Simulation summary

- ZnAg2SiS2Te2 (C2): B3LYP calculated smallest direct gap 1.744 eV, shear modulus (Hill average) 18.06 GPa, Young's modulus (Hill average) 47.21 GPa, Poisson's ratio (Hill average) 0.307, longitudinal speed of sound in a polycrystal 3.644 km/s, transverse speed of sound in a polycrystal 1.922 km/s
- WSe2 (R3m), cell parameters taken from WS2: DD-r²SCANH+SOC calculated smallest direct gap 1.943 eV [expt.: unstrained WSe2 (P63/mmc): smallest direct gap 1.62 eV (300 K, piezoreflectance)]
- InRu2Ta (Fm-3m): HSE12s (remark: doubtful) calculated smallest direct gap 0.618 eV
- TiZnO3 (Pnma): M11 calculated smallest direct gap 9.520 eV [expt.: TiZnO3 (R-3): band gap 3.1 eV]
- AgCs5Br4 (I4/mmm): PBEsol+D3(BJ) calculated smallest direct gap 1.421 eV
- Al3YC3 (P63/mmc), cell parameters taken from ScAl3C3: HSE06 calculated smallest direct gap 1.572 eV
- Al2Sr3As3P (C2), uniaxial ε_[100] = +2.4%, ε_⊥ = 0: PBEsol+D3 calculated smallest direct gap 1.170 eV
- 8H-SiC (P63mc), uniaxial strain ∥ [0001]: +3%: DD-r²SCANH calculated smallest direct gap 4.136 eV [expt.: unstrained SiC (cubic, F-43m): smallest direct gap 6.0 eV (300 K)]
- MgZnS2 (I-42d), at 3 GPa: DD-r²SCANH calculated smallest direct gap 5.000 eV
- InGa5Sb6 (R3), -1% biaxial strain in the (0001) plane: HSE06 calculated smallest direct gap 0.595 eV, energy relative to the unstrained cell 2.663 meV/atom, mean in-plane stress, positive in tension -1.295 GPa
- GaInS2 (Pmn21), uniaxial strain ∥ [010]: -0.8%: r²SCAN calculated smallest direct gap 2.377 eV
- LaBaNO (R3m), biaxial ε_∥ = +0.5%, (10-10) plane: AM05 calculated smallest direct gap 0.872 eV